Simulation summary

According to DFT-PBEsol, Mg₄SnSiO₈ (F-43m) ((001)-plane biaxial strain: -2.4%, cell clamped out of plane) has a m_e* of 0.35 m₀. According to DFT-PBE, SnGe₂S₃ (Cm) has a m_e* of 0.56 m₀. At the DFT-PBEsol level, corundum-type Ga₂O₃ (uniaxial strain ε = -1.5% along [1-100]) shows a m_e* of 0.23 m₀. As measured, Ga2O3 (alpha (corundum, rhombohedral), R-3c) has an electron mass of 0.316 m_e (film, along c, infrared ellipsometry). At the DFT-PBE level, Ba3TiO5 (I4/mcm) (at 8 GPa) (remark: doubtful) shows a m_e* of 1.29 m₀. At the DFT-PBE level, Zn2PbGeO6 (R3) (remark: doubtful: the gap is so narrow that the bands may be inverted) shows a m_e* of 0.14 m₀. At the DFT-PBE level, K2PdC2 (P-3m1) shows a m_e* of 0.37 m₀. At the revPBE level, CdRh₂O₄ spinel (cell parameters taken from ZnRh₂O₄) shows a m_e* of 0.52 m₀. According to DFT-r2SCAN, Pb₂HfZrO₆ (P4/mmm) (remark: doubtful) has a m_e* of 0.29 m₀. According to TPSS, Sn3SiC4 (P-43m) has a m_e* of 2.71 m₀. According to PBE+D3(BJ), ordered WSe₀.₂₅S₁.₇₅ (Cm) (remark: doubtful) has a m_e* of 0.49 m₀. At the DFT-PBE level, Ba₃HfSn₂O₉ (P4/mmm) shows a m_e* of 0.23 m₀. At the DFT-r2SCAN level, ordered Sc₀.₆Al₀.₄N (C2/m) ((100)-plane biaxial strain: +3%, cell clamped out of plane) shows a m_e* of 0.39 m₀. According to DFT-r2SCAN, ordered Sn₀.₅Si₀.₅O₂ (P2) has a m_e* of 0.49 m₀. According to DFT-PBEsol, LaScO3 (P3m1) has a m_e* of 1.01 m₀. At the DFT-PBEsol level, GaAlSbAs (R3m) shows a m_e* of 0.08 m₀. According to DFT-PBEsol, CdMgZn2Se4 (P-42m) (+0.8% biaxial strain in the (110) plane) has a m_e* of 0.10 m₀.